Relaxed structures from a DFT study of interstitial Cr in As2Se3 (P21/c)

They can include metastable forms and reference structures, such as a clean host or a free molecule. Learned potentials proposed many of the starting structures, and made any amorphous part.

A periodic cell (As24CrSe36, charge +3, atomic moments summing to 2.6 μB), relaxed in r2SCAN+rVV10 with forces of up to 0.12 eV/Å left:
61
Lattice="0 9.9959 0 0.1042 0 12.0943 12.9675 0 0.0064" pbc="T T T"
Cr 2.161 9.994 0.004
As 3.743 6.68 0.138
As 12.486 6.808 0.134
As 8.038 6.771 0.156
Se 4.323 8.84 1.031
Se 8.674 8.814 1.21
Se 0.252 8.846 1.325
Se 6.245 2.001 1.458
Se 10.596 1.98 1.483
Se 2.057 2.074 1.475
Se 6.375 6.007 1.814
Se 2.307 5.798 1.892
Se 11 6.017 1.864
As 5.912 8.085 2.893
As 10.244 8.084 2.885
As 1.838 7.89 2.989
As 4.86 3.037 3.203
As 9.236 3.033 3.199
As 0.348 2.944 3.281
Se 12.902 0.772 4.23
Se 4.263 0.92 4.198
Se 8.633 0.936 4.213
Se 0.332 6.992 4.636
Se 4.582 7.042 4.606
Se 8.883 7.001 4.58
Se 10.94 3.761 4.81
Se 1.965 3.789 4.855
Se 6.437 3.823 4.853
As 2.698 1.739 5.868
As 11.396 1.669 5.926
As 7.106 1.79 5.911
As 1.732 8.249 6.233
As 10.299 8.199 6.196
As 6 8.319 6.182
Se 2.471 6.202 7.25
Se 6.455 6.231 7.304
Se 10.961 6.165 7.26
Se 12.815 2.948 7.501
Se 4.099 2.994 7.467
Se 8.513 2.987 7.534
Se 8.768 9.048 7.894
Se 0.172 9.068 7.908
Se 4.493 9.216 7.878
As 4.089 7.044 8.826
As 8.161 6.957 8.916
As 12.539 6.952 8.908
As 2.59 2.097 9.112
As 7.155 1.9 9.227
As 11.484 1.905 9.212
Se 6.398 3.97 10.244
Se 2.12 4.188 10.211
Se 11.02 3.981 10.295
Se 2.37 7.919 10.628
Se 6.805 8.014 10.631
Se 11.154 7.988 10.653
Se 4.174 1.144 10.778
Se 8.727 1.175 10.903
Se 0.103 1.149 11.075
As 4.915 3.18 11.975
As 9.359 3.219 11.957
As 0.681 3.312 11.964

A periodic cell (As24CrSe36, charge +1, atomic moments summing to 3.9 μB), relaxed in r2SCAN+rVV10 with forces of up to 0.13 eV/Å left:
61
Lattice="0 9.9959 0 0.1042 0 12.0943 12.9675 0 0.0064" pbc="T T T"
As 3.763 6.729 0.17
As 8.091 6.711 0.189
As 12.42 6.706 0.171
Se 0.059 8.767 1.229
Se 4.39 8.778 1.22
Se 8.793 8.766 1.203
Se 1.974 1.956 1.496
Se 6.282 1.969 1.488
Se 10.586 1.965 1.463
Se 10.892 5.841 1.883
Se 2.234 5.892 1.879
Se 6.557 5.877 1.897
As 10.4 7.997 2.822
As 1.653 7.999 2.899
As 5.968 7.999 2.883
As 9.1 2.941 3.113
As 0.593 2.995 3.208
As 4.865 2.986 3.182
Se 8.582 0.821 4.2
Se 4.345 0.863 4.238
Se 12.885 0.902 4.233
Se 0.26 6.972 4.616
Se 4.601 6.968 4.631
Se 8.846 7.15 4.617
Se 10.678 3.816 4.78
Se 2.153 3.76 4.883
Se 6.458 3.757 4.892
As 7.06 1.623 5.901
As 2.803 1.713 5.936
As 11.388 1.754 5.942
Cr 8.708 4.978 6.062
As 1.662 8.198 6.211
As 6.006 8.188 6.213
As 10.324 8.329 6.247
Se 10.952 6.205 7.236
Se 2.304 6.15 7.268
Se 6.739 6.103 7.371
Se 8.559 2.789 7.521
Se 4.19 2.945 7.538
Se 12.805 2.965 7.522
Se 4.523 9.025 7.932
Se 0.142 9.065 7.922
Se 8.803 9.112 7.948
As 3.86 6.919 8.943
As 12.552 6.949 8.959
As 8.297 6.972 9.034
As 2.8 1.919 9.259
As 7.008 1.939 9.309
As 11.437 1.93 9.27
Se 2.213 4.026 10.273
Se 10.85 4.049 10.256
Se 6.524 4.091 10.264
Se 2.471 7.955 10.649
Se 6.816 7.958 10.682
Se 11.143 7.957 10.664
Se 13.013 1.141 10.931
Se 4.391 1.15 10.926
Se 8.62 1.164 10.928
As 0.681 3.187 11.979
As 5.001 3.214 11.981
As 9.309 3.214 11.954

A periodic cell (As24CrSe36, atomic moments summing to 3.3 μB), relaxed in r2SCAN+rVV10 with forces of up to 0.21 eV/Å left:
61
Lattice="0 9.9959 0 0.1042 0 12.0943 12.9675 0 0.0064" pbc="T T T"
As 12.472 6.903 0.101
As 3.775 6.767 0.19
Cr 7.407 4.5 0.674
Se 0.06 8.912 1.243
Se 8.436 8.546 1.268
Se 4.448 8.789 1.265
Se 6.271 2.177 1.44
Se 10.713 1.942 1.549
Se 1.993 2.099 1.485
Se 10.916 5.948 1.766
Se 2.138 5.964 1.84
Se 5.819 5.598 2.155
As 10.204 7.995 2.816
As 1.649 8.077 2.87
As 5.926 7.85 2.966
As 9.242 3.023 3.2
As 0.62 3.13 3.227
As 4.84 3.076 3.3
Se 4.349 0.865 4.25
Se 8.646 0.906 4.222
Se 12.971 0.994 4.196
Se 8.948 6.944 4.622
Se 0.264 7.07 4.604
Se 4.363 7.094 4.73
Se 2.212 3.84 4.901
Se 6.512 3.781 4.881
Se 10.746 3.849 4.9
As 2.818 1.74 5.917
As 7.105 1.715 5.946
As 11.453 1.795 5.922
As 10.352 8.226 6.162
As 1.708 8.277 6.184
As 5.886 8.263 6.206
Se 6.546 6.197 7.208
Se 2.268 6.242 7.316
Se 11.069 6.223 7.268
Se 4.224 2.955 7.539
Se 12.863 3.019 7.522
Se 8.508 2.957 7.556
Se 8.781 9.099 7.803
Se 0.183 9.195 7.867
Se 4.459 9.136 7.981
As 8.193 6.966 8.801
As 12.61 7.107 8.927
As 3.868 7.022 8.976
As 2.767 1.946 9.216
As 11.498 1.968 9.24
As 7.156 1.912 9.291
Se 2.234 4.093 10.217
Se 10.856 4.081 10.233
Se 6.525 4.065 10.29
Se 6.84 7.837 10.588
Se 11.218 8.169 10.604
Se 2.488 8.068 10.681
Se 4.313 1.147 10.914
Se 8.728 1.071 10.934
Se 13.048 1.217 10.943
As 4.821 3.247 11.912
As 0.697 3.301 11.948
As 8.515 6.628 11.914
As 9.498 3.08 11.96

A periodic cell (As24CrSe36, atomic moments summing to 3.3 μB), relaxed in r2SCAN+rVV10 with forces of up to 0.19 eV/Å left:
61
Lattice="0 9.9959 0 0.1042 0 12.0943 12.9675 0 0.0064" pbc="T T T"
As 0.207 3.422 0.13
As 12.206 6.944 0.13
As 3.9 6.749 0.173
As 8.057 6.671 0.15
Se 4.447 8.836 1.176
Se 8.669 8.755 1.163
Se 0.025 8.932 1.161
Se 6.28 1.885 1.412
Se 10.51 1.81 1.487
Se 1.9 2.22 1.458
Se 2.167 5.935 1.754
Se 6.517 5.863 1.869
Se 10.883 5.902 1.861
As 1.606 8.081 2.795
As 5.987 8.012 2.866
As 10.231 8.016 2.86
As 4.897 2.936 3.114
As 9.111 2.865 3.162
As 0.569 3.056 3.274
Se 4.292 0.83 4.113
Se 8.576 0.776 4.22
Se 12.966 0.916 4.276
Se 0.251 7.029 4.527
Se 4.529 7.012 4.545
Se 8.871 6.948 4.572
Se 6.49 3.724 4.777
Se 10.642 3.752 4.828
Se 2.231 3.797 4.868
As 2.87 1.728 5.881
As 7.053 1.688 5.908
As 11.382 1.752 5.923
As 1.651 8.268 6.141
As 5.947 8.228 6.153
As 10.278 8.177 6.172
Se 6.53 6.132 7.192
Se 10.99 6.125 7.199
Se 2.246 6.207 7.213
Se 4.395 2.893 7.359
Se 8.494 2.9 7.487
Se 12.773 3.038 7.473
Se 4.421 9.124 7.813
Se 8.747 8.966 7.891
Se 0.116 9.082 7.866
As 3.924 6.927 8.783
As 8.128 6.835 8.863
As 12.478 6.972 8.906
As 2.841 2.171 9.134
As 7.108 1.898 9.225
As 11.507 1.995 9.276
Se 2.99 4.413 9.97
Se 6.639 4.014 10.258
Se 10.775 4.047 10.314
Se 10.987 8.055 10.537
Se 2.497 7.85 10.628
Se 6.762 7.867 10.61
Se 8.693 1.047 10.848
Se 4.309 1.194 10.824
Se 0.297 1.462 10.831
Cr 1.277 5.545 11.267
As 5.004 3.205 11.91
As 9.244 3.063 11.988

A periodic cell (As24CrSe36, charge -1, atomic moments summing to 2.6 μB), relaxed in r2SCAN+rVV10 with forces of up to 0.13 eV/Å left:
61
Lattice="0 9.9959 0 0.1042 0 12.0943 12.9675 0 0.0064" pbc="T T T"
As 12.283 6.741 0.108
As 3.796 6.775 0.138
As 8.045 6.741 0.159
Se 0.034 8.795 1.124
Se 4.377 8.824 1.202
Se 8.676 8.794 1.214
Se 1.918 1.944 1.458
Se 6.315 1.953 1.479
Se 10.613 2.02 1.487
Se 2.229 5.904 1.816
Se 6.406 5.878 1.79
Se 10.86 5.902 1.866
As 1.617 8.03 2.78
As 5.976 7.981 2.871
As 10.165 7.98 2.971
As 0.552 3.062 3.15
As 4.917 2.978 3.195
As 9.233 3.164 3.153
Se 4.324 0.873 4.232
Se 8.763 1.045 4.248
Se 12.816 0.995 4.178
Se 8.626 6.918 4.444
Se 0.198 7.016 4.524
Se 4.553 7.065 4.643
Se 10.827 4.093 4.699
Se 2.149 3.793 4.819
Se 6.446 3.832 4.832
As 11.341 2.005 5.847
As 2.768 1.742 5.894
As 7.2 1.802 5.95
As 1.532 8.232 6.133
As 6 8.295 6.203
As 10.727 9.115 6.225
Cr 9.099 7.341 6.876
Se 2.192 6.221 7.226
Se 6.773 6.18 7.221
Se 11.003 5.829 7.276
Se 12.938 2.916 7.499
Se 4.158 2.978 7.494
Se 8.469 3.192 7.53
Se 8.934 9.67 7.639
Se 12.728 9.02 7.78
Se 4.469 9.063 7.917
As 12.354 6.8 8.9
As 3.819 6.95 8.879
As 8.288 6.55 9.094
As 2.789 1.923 9.222
As 11.437 2.007 9.18
As 7.121 2.057 9.235
Se 2.2 4.018 10.255
Se 6.459 4.096 10.343
Se 10.872 4.093 10.278
Se 6.921 7.956 10.537
Se 2.451 7.946 10.603
Se 10.945 7.891 10.583
Se 12.963 1.129 10.846
Se 4.355 1.096 10.87
Se 8.681 1.21 10.879
As 0.636 3.16 11.934
As 4.962 3.12 11.99
As 9.359 3.236 11.966

A periodic cell (As24CrSe36, charge -2, atomic moments summing to 3.3 μB), relaxed in r2SCAN+rVV10 with forces of up to 0.15 eV/Å left:
61
Lattice="0 9.9959 0 0.1042 0 12.0943 12.9675 0 0.0064" pbc="T T T"
As 12.436 6.688 0.095
As 3.72 6.758 0.061
As 8.061 6.814 0.081
As 1.006 3.367 0.233
Cr 11.414 3.096 0.376
Se 0.088 8.755 1.128
Se 4.367 8.819 1.12
Se 8.793 8.83 1.162
Se 6.191 2.074 1.392
Se 1.97 1.769 1.76
Se 10.91 5.779 1.763
Se 2.26 5.863 1.814
Se 6.552 5.924 1.784
Se 10.927 1.355 2.016
As 1.615 7.978 2.826
As 5.944 8.035 2.786
As 10.332 7.995 2.833
As 9.329 2.643 3.2
As 4.846 3.033 3.171
As 0.427 2.728 3.31
Se 4.324 0.914 4.207
Se 8.516 0.719 4.402
Se 0.228 6.947 4.525
Se 4.555 7.019 4.511
Se 8.907 6.969 4.536
Se 0.092 0.68 4.739
Se 6.534 3.795 4.749
Se 10.714 3.655 4.934
Se 2.037 3.782 4.858
As 2.826 1.799 5.937
As 6.98 1.775 5.963
As 11.39 1.695 6.146
As 10.302 8.211 6.132
As 1.637 8.279 6.094
As 5.904 8.3 6.139
Se 2.167 6.186 7.202
Se 6.594 6.227 7.174
Se 10.962 6.173 7.202
Se 4.324 3.091 7.382
Se 8.391 2.983 7.578
Se 12.774 3.095 7.608
Se 0.127 9.064 7.849
Se 4.345 9.107 7.757
Se 8.801 9.078 7.861
As 3.764 6.828 8.846
As 12.55 6.937 8.878
As 8.146 6.986 8.854
As 2.773 2.393 9.124
As 6.965 1.988 9.29
As 11.433 2.137 9.369
Se 2.399 4.576 9.978
Se 6.302 4.136 10.147
Se 10.818 4.311 10.304
Se 2.433 7.984 10.562
Se 6.77 8.049 10.567
Se 11.152 7.979 10.612
Se 4.145 1.321 10.849
Se 8.633 1.397 10.975
Se 13.039 1.465 11.039
As 4.845 3.328 11.913
As 9.113 3.52 11.922

A periodic cell (As24CrSe36, charge -2, atomic moments summing to 3.3 μB), relaxed in r2SCAN+rVV10 with forces of up to 0.19 eV/Å left:
61
Lattice="0 9.9959 0 0.1042 0 12.0943 12.9675 0 0.0064" pbc="T T T"
Cr 6.134 0.557 0.023
As 7.915 6.753 0.053
As 12.279 6.775 0.095
As 3.757 6.855 0.112
Se 8.657 8.735 1.183
Se 12.945 8.818 1.178
Se 4.42 8.907 1.286
Se 1.913 2.034 1.494
Se 10.63 2.021 1.511
Se 10.777 5.802 1.796
Se 6.404 5.866 1.769
Se 2.224 5.962 1.803
Se 6.784 1.287 2.286
As 1.553 8.048 2.826
As 10.19 7.889 2.872
As 6.021 7.955 2.92
As 5.082 2.667 3.222
As 0.5 3.083 3.196
As 9.322 3.132 3.245
Se 12.931 0.951 4.247
Se 4.154 0.78 4.424
Se 0.17 7.039 4.548
Se 9.184 0.806 4.614
Se 4.574 6.963 4.63
Se 8.766 6.969 4.581
Se 2.164 3.869 4.778
Se 10.892 3.939 4.817
Se 6.51 3.616 4.932
As 7.338 1.609 5.98
As 2.632 1.848 5.96
As 11.41 1.801 5.965
As 10.182 8.411 6.072
As 5.986 8.214 6.206
As 1.483 8.329 6.18
Se 2.206 6.281 7.218
Se 6.678 6.165 7.257
Se 10.562 6.095 7.441
Se 8.573 3.025 7.544
Se 4.102 3.07 7.52
Se 12.884 3.231 7.56
Se 12.784 9.105 7.733
Se 8.742 9.145 7.841
Se 4.438 9.11 7.873
As 8.36 6.943 8.832
As 12.254 6.87 8.886
As 3.798 7.011 8.883
As 2.526 2.178 9.134
As 7.116 2.055 9.199
As 11.476 2.163 9.191
Se 6.372 4.089 10.193
Se 2.118 4.223 10.311
Se 10.722 4.188 10.304
Se 2.404 8.023 10.607
Se 10.994 8.015 10.624
Se 6.666 8.095 10.646
Se 4.032 1.186 10.848
Se 8.63 1.191 10.915
Se 12.981 1.279 10.882
As 5.152 2.965 11.961
As 0.637 3.289 12.007
As 9.305 3.216 12.084

A periodic cell (As24CrSe36, charge -2), relaxed in r2SCAN+rVV10 with forces of up to 0.13 eV/Å left:
61
Lattice="0 9.9959 0 0.1042 0 12.0943 12.9675 0 0.0064" pbc="T T T"
As 12.734 6.615 0.018
As 8.087 6.786 0.143
As 3.841 6.92 0.103
Cr 11.314 3.194 0.439
Se 0.027 8.693 1.187
Se 4.483 8.958 1.194
Se 8.884 8.749 1.262
Se 6.256 2.135 1.447
Se 1.876 1.963 1.523
Se 11.54 5.197 1.624
Se 2.347 6.003 1.819
Se 6.528 5.963 1.831
Se 10.689 1.583 1.925
As 10.339 7.71 2.847
As 1.68 8.083 2.839
As 6.028 8.091 2.857
As 4.848 3.077 3.181
As 9.148 2.791 3.309
As 0.475 2.887 3.27
Se 4.286 0.959 4.208
Se 0.078 0.766 4.369
Se 8.418 0.773 4.415
Se 8.838 6.862 4.546
Se 0.354 7.025 4.586
Se 4.582 7.103 4.554
Se 6.435 3.853 4.838
Se 2.051 3.808 4.879
Se 10.687 3.652 4.97
As 11.413 1.599 5.974
As 2.815 1.816 5.969
As 6.89 1.801 5.994
As 10.2 8.181 6.066
As 1.708 8.325 6.181
As 5.98 8.322 6.192
Se 6.584 6.239 7.239
Se 10.939 6.162 7.161
Se 2.377 6.266 7.184
Se 4.218 3.14 7.451
Se 12.764 2.825 7.6
Se 8.337 3.017 7.561
Se 4.48 9.211 7.834
Se 0.131 9.053 7.908
Se 8.795 9.101 7.912
As 12.544 6.873 8.81
As 3.904 6.968 8.912
As 8.185 6.994 8.891
As 11.123 1.934 9.14
As 6.91 2.013 9.276
As 2.711 2.545 9.321
Se 10.86 4.129 10.203
Se 6.352 4.178 10.168
Se 2.62 4.748 10.195
Se 11.177 7.713 10.634
Se 6.822 8.028 10.63
Se 2.545 8.138 10.593
Se 4.198 1.397 10.912
Se 8.565 1.351 10.931
Se 12.19 1.101 11.189
As 0.755 2.907 11.722
As 9.169 3.499 11.822
As 4.894 3.412 11.964

A periodic cell (As24CrSe36, charge -2, atomic moments summing to 2.1 μB), relaxed in r2SCAN+rVV10 with forces of up to 0.14 eV/Å left:
61
Lattice="0 9.9959 0 0.1042 0 12.0943 12.9675 0 0.0064" pbc="T T T"
As 3.718 6.756 0.049
As 12.43 6.62 0.056
As 8.127 6.768 0.119
As 1.016 3.422 0.184
Cr 11.426 3.267 0.394
Se 4.368 8.798 1.133
Se 12.959 8.697 1.151
Se 8.778 8.83 1.186
Se 6.203 2.076 1.388
Se 10.964 5.493 1.575
Se 1.939 1.822 1.752
Se 2.245 5.857 1.796
Se 6.574 5.915 1.801
Se 10.955 1.497 1.996
As 1.564 7.969 2.805
As 5.961 8.027 2.791
As 10.257 8.239 2.965
As 9.314 2.679 3.237
As 4.86 3.04 3.167
As 0.443 2.781 3.351
Se 4.331 0.91 4.177
Se 8.54 0.704 4.388
Se 0.213 6.943 4.535
Se 4.564 7.018 4.516
Se 8.887 7.009 4.549
Se 0.097 0.718 4.688
Se 6.531 3.797 4.766
Se 2.079 3.773 4.898
Se 10.694 3.68 4.973
As 2.858 1.763 5.934
As 6.992 1.763 5.945
As 11.384 1.687 6.126
As 1.643 8.265 6.081
As 5.936 8.275 6.139
As 10.267 8.221 6.157
Se 2.213 6.194 7.201
Se 6.575 6.206 7.203
Se 10.958 6.186 7.204
Se 4.36 3.034 7.39
Se 8.39 2.943 7.582
Se 12.785 3.061 7.603
Se 4.377 9.131 7.749
Se 0.144 9.078 7.843
Se 8.771 9.07 7.903
As 3.8 6.892 8.838
As 8.146 6.963 8.879
As 12.544 6.957 8.87
As 2.792 2.374 9.132
As 6.968 1.936 9.295
As 11.399 2.128 9.331
Se 2.422 4.573 9.928
Se 6.317 4.099 10.13
Se 10.755 4.295 10.226
Se 2.441 8.005 10.562
Se 6.79 7.999 10.611
Se 11.138 7.965 10.596
Se 4.139 1.317 10.88
Se 8.645 1.349 10.971
Se 12.909 1.53 11.138
As 4.858 3.337 11.912
As 9.114 3.486 11.89

A periodic cell (As24CrSe36, charge -3, atomic moments summing to 1.4 μB), relaxed in r2SCAN+rVV10:
61
Lattice="0 9.9959 0 0.1042 0 12.0943 12.9675 0 0.0064" pbc="T T T"
As 3.721 6.735 0.148
As 12.379 6.769 0.126
As 8.037 6.772 0.203
As 8.937 3.938 0.946
Se 0.15 8.832 1.103
Se 4.303 8.841 1.158
Se 8.718 8.88 1.191
Se 1.691 2.108 1.318
Se 6.259 1.832 1.403
Se 10.862 1.208 1.934
Se 2.173 5.918 1.857
Se 6.515 5.967 1.93
Se 10.913 6.038 1.923
As 1.633 8.047 2.852
As 5.869 8.103 2.853
As 10.251 8.17 2.917
As 9.268 2.522 3.078
As 4.968 2.913 3.131
As 0.492 2.888 3.2
Se 4.337 0.86 4.219
Se 0.2 0.806 4.411
Se 8.521 0.559 4.606
Se 0.221 7.04 4.574
Se 4.508 7.045 4.578
Se 8.881 6.969 4.567
Se 6.659 3.729 4.684
Se 10.659 3.712 4.719
Se 2.22 3.801 4.697
As 2.849 1.836 5.91
As 11.468 1.773 5.889
As 7.063 1.769 6.056
As 5.904 8.244 6.23
As 10.209 8.225 6.19
As 1.655 8.252 6.199
Se 2.215 6.146 7.203
Se 6.538 6.126 7.219
Se 10.925 6.152 7.194
Se 12.895 3.099 7.33
Se 4.34 3.107 7.358
Se 8.53 3.057 7.551
Se 8.691 8.997 7.913
Se 0.111 9.068 7.906
Se 4.371 9.073 7.863
As 3.81 6.768 8.901
As 8.096 6.873 8.914
As 12.478 6.907 8.888
As 11.359 2.208 9.03
As 2.871 2.399 9.181
As 7.383 1.965 9.438
Se 10.824 4.225 10.157
Se 2.602 4.504 10.179
Se 6.722 4.085 10.416
Se 2.453 7.918 10.597
Se 6.707 7.914 10.624
Se 11.074 7.965 10.601
Se 4.345 1.278 10.778
Se 12.805 1.385 10.811
Se 9.021 1.082 10.874
As 5.031 3.232 11.941
As 0.107 3.446 12.016
Cr 10.649 2.581 12.065

A periodic cell (As24CrSe36, charge -3, atomic moments summing to 2.7 μB), relaxed in r2SCAN+rVV10:
61
Lattice="0 9.9959 0 0.1042 0 12.0943 12.9675 0 0.0064" pbc="T T T"
As 7.871 6.454 0.114
As 3.73 6.851 0.069
Se 8.781 8.506 1.075
Se 0.056 8.79 1.138
Se 4.284 8.92 1.163
As 9.455 4.446 1.265
Se 1.788 1.969 1.436
Se 6.339 2.083 1.408
Se 2.217 5.927 1.791
Se 10.755 1.22 1.924
Se 6.28 5.88 1.882
Se 11.266 5.816 1.992
As 1.636 8.017 2.836
As 5.861 8.062 2.804
As 10.244 7.96 2.889
As 9.191 2.583 3.114
As 0.406 2.766 3.215
As 4.997 3.011 3.199
Se 4.354 0.907 4.197
Se 0.117 0.688 4.434
Se 8.857 6.855 4.544
Se 4.468 7.071 4.535
Se 0.263 6.988 4.57
Se 8.607 0.504 4.67
Se 2.063 3.757 4.738
Se 10.656 3.634 4.776
Se 6.692 3.713 4.777
As 11.392 1.658 5.921
As 2.836 1.799 5.896
As 7.122 1.696 6.084
As 10.186 8.176 6.152
As 1.647 8.287 6.181
As 5.876 8.293 6.18
Se 10.849 6.1 7.19
Se 2.265 6.186 7.168
Se 6.464 6.179 7.204
Se 12.866 3.006 7.344
Se 4.305 3.098 7.348
Se 8.538 3.035 7.608
Se 8.659 9.024 7.846
Se 4.339 9.181 7.76
Se 13.019 9.027 7.866
As 12.465 6.823 8.819
As 3.827 6.862 8.87
As 7.992 6.964 8.928
As 11.333 2.211 9.049
As 2.826 2.5 9.185
As 7.385 2.009 9.521
Se 10.879 4.28 10.112
Se 2.602 4.659 10.115
Se 6.583 4.176 10.334
Se 2.419 8.025 10.545
Se 6.641 8.076 10.547
Se 11.093 7.862 10.583
Se 4.267 1.371 10.81
Se 12.724 1.29 10.857
Se 8.923 1.341 11.16
As 4.976 3.344 11.939
As 0.464 3.277 12.017
Cr 10.865 2.709 12.07
As 12.652 6.763 12.083

A periodic cell (As24CrSe36, atomic moments summing to 3.3 μB), relaxed in r2SCAN+rVV10 with forces of up to 0.14 eV/Å left:
61
Lattice="0 9.9959 0 0.1042 0 12.0943 12.9675 0 0.0064" pbc="T T T"
As 0.779 3.377 0.014
As 12.446 6.745 0.09
As 3.81 6.791 0.11
As 8.093 6.81 0.098
Cr 11.196 3.025 0.223
Se 0.111 8.789 1.151
Se 4.455 8.826 1.181
Se 8.817 8.834 1.152
Se 6.237 2.102 1.457
Se 2.003 1.953 1.579
Se 10.919 5.823 1.757
Se 2.314 5.918 1.836
Se 6.588 5.931 1.806
Se 10.785 1.422 1.963
As 1.675 8.024 2.829
As 6.036 8.039 2.84
As 10.351 7.98 2.824
As 9.249 2.73 3.206
As 4.851 3.094 3.199
As 0.496 2.905 3.287
Se 4.255 0.974 4.201
Se 0.108 0.819 4.435
Se 8.48 0.763 4.374
Se 4.618 7.024 4.548
Se 8.934 6.959 4.532
Se 0.305 6.992 4.561
Se 6.466 3.812 4.848
Se 10.709 3.713 4.913
Se 2.042 3.816 4.916
As 2.736 1.767 5.941
As 11.424 1.724 6.002
As 6.97 1.764 5.972
As 10.306 8.238 6.122
As 1.715 8.223 6.16
As 6.021 8.237 6.156
Se 2.378 6.183 7.221
Se 6.666 6.189 7.214
Se 10.984 6.205 7.184
Se 4.137 3.016 7.545
Se 8.382 2.966 7.576
Se 12.79 3.017 7.589
Se 0.192 9.088 7.868
Se 4.505 9.101 7.865
Se 8.819 9.09 7.864
As 3.929 6.996 8.89
As 8.213 6.996 8.893
As 12.545 6.979 8.863
As 2.739 1.973 9.24
As 6.936 1.958 9.262
As 11.31 2.078 9.255
Se 6.205 4.103 10.102
Se 2.176 4.123 10.215
Se 10.718 4.281 10.169
Se 2.497 7.996 10.598
Se 11.162 8.011 10.594
Se 6.82 8.061 10.59
Se 4.231 1.179 10.966
Se 8.561 1.418 10.993
Se 12.86 1.359 11.019
As 8.966 3.607 11.825
As 4.88 3.272 11.946

A periodic cell (As24CrSe36, charge -2, atomic moments summing to 3.3 μB), relaxed in r2SCAN+rVV10 with forces of up to 0.12 eV/Å left:
61
Lattice="0 9.9959 0 0.1042 0 12.0943 12.9675 0 0.0064" pbc="T T T"
As 7.853 6.446 0.109
As 3.744 6.834 0.065
Se 8.738 8.509 1.062
Se 0.084 8.823 1.127
Se 4.31 8.884 1.165
As 9.452 4.504 1.269
Se 1.881 1.985 1.421
Se 6.346 2.073 1.43
Se 2.229 5.926 1.789
Se 10.777 1.29 1.897
Se 6.263 5.853 1.878
Se 11.258 5.88 1.983
As 1.648 8.024 2.824
As 5.883 8.032 2.813
As 10.207 8.011 2.881
As 9.211 2.628 3.11
As 0.471 2.852 3.195
As 4.984 3.004 3.218
Se 4.326 0.902 4.216
Se 0.158 0.764 4.352
Se 8.853 6.871 4.536
Se 8.618 0.529 4.645
Se 0.257 7.007 4.559
Se 4.489 7.047 4.555
Se 6.651 3.709 4.812
Se 10.698 3.667 4.76
Se 2.097 3.8 4.765
As 11.434 1.688 5.889
As 2.783 1.802 5.895
As 7.132 1.687 6.08
As 10.182 8.203 6.137
As 5.936 8.23 6.167
As 1.619 8.263 6.183
Se 10.833 6.124 7.18
Se 2.294 6.192 7.201
Se 6.512 6.154 7.215
Se 12.89 3.029 7.34
Se 4.221 3.032 7.473
Se 8.547 3.029 7.599
Se 8.664 9.045 7.84
Se 4.408 9.123 7.831
Se 13.011 9.047 7.853
As 12.429 6.855 8.818
As 3.859 6.989 8.866
As 8.028 6.988 8.941
As 11.339 2.256 9.043
As 2.777 2.134 9.21
As 7.37 1.995 9.492
Se 10.863 4.331 10.079
Se 2.228 4.252 10.167
Se 6.524 4.152 10.318
Se 6.651 8.095 10.539
Se 11.074 7.919 10.579
Se 2.421 8.041 10.555
Se 4.313 1.263 10.869
Se 12.776 1.359 10.864
Se 8.896 1.342 11.138
Cr 10.812 2.763 12.034
As 0.596 3.329 11.985
As 4.985 3.288 11.956
As 12.621 6.81 12.073

A periodic cell (As24CrSe36, charge -2), relaxed in r2SCAN+rVV10 with forces of up to 0.17 eV/Å left:
61
Lattice="0 9.9959 0 0.1042 0 12.0943 12.9675 0 0.0064" pbc="T T T"
As 12.385 6.797 0.146
As 3.707 6.747 0.165
As 8.033 6.801 0.191
As 8.867 3.869 0.766
Se 0.132 8.866 1.117
Se 4.309 8.846 1.175
Se 8.685 8.889 1.195
Se 1.664 2.17 1.298
Se 6.308 1.858 1.39
Se 10.845 1.312 1.853
Se 2.152 5.928 1.861
Se 6.519 5.978 1.916
Se 10.905 6.026 1.929
As 1.632 8.066 2.847
As 5.875 8.105 2.864
As 10.231 8.131 2.897
As 4.98 2.913 3.118
As 9.238 2.5 3.166
As 0.587 2.998 3.218
Se 4.384 0.859 4.216
Se 0.225 0.878 4.33
Se 8.508 0.587 4.569
Se 4.512 7.026 4.576
Se 8.882 6.966 4.574
Se 0.219 7.054 4.567
Se 6.65 3.738 4.701
Se 2.334 3.841 4.706
Se 10.654 3.674 4.765
As 11.539 1.747 5.893
As 2.887 1.842 5.9
As 7.022 1.78 6.055
As 5.902 8.239 6.22
As 10.244 8.191 6.195
As 1.661 8.25 6.188
Se 6.542 6.141 7.227
Se 10.95 6.137 7.215
Se 2.193 6.157 7.222
Se 12.96 3.081 7.337
Se 4.343 3.082 7.398
Se 8.49 3.042 7.561
Se 4.371 9.021 7.892
Se 8.733 8.989 7.916
Se 0.119 9.053 7.909
As 3.784 6.768 8.932
As 8.104 6.887 8.916
As 12.496 6.92 8.913
As 11.415 2.162 8.997
As 2.858 2.341 9.218
As 7.321 1.957 9.42
Se 10.878 4.146 10.197
Se 2.58 4.432 10.226
Se 6.722 4.061 10.412
Se 2.443 7.935 10.62
Se 6.719 7.949 10.626
Se 11.082 7.977 10.616
Se 9.092 1.091 10.788
Se 4.367 1.248 10.804
Se 12.86 1.394 10.787
As 4.999 3.226 11.946
As 12.837 3.462 12.006
Cr 10.472 2.535 12.083
